With DFT-PBEsol, we obtain for TaAlSi (Fdd2) a volume of 15 Å3/atom.

With hybrid DFT (HSE06), we obtain for MnP-type PdSi (Pnma) (-1.2% biaxial strain in the (100) plane) a volume of 14 Å3/atom. In the lab, unstrained PdSi (Pnma) shows a volume of 14.65 Å³/atom (diffraction).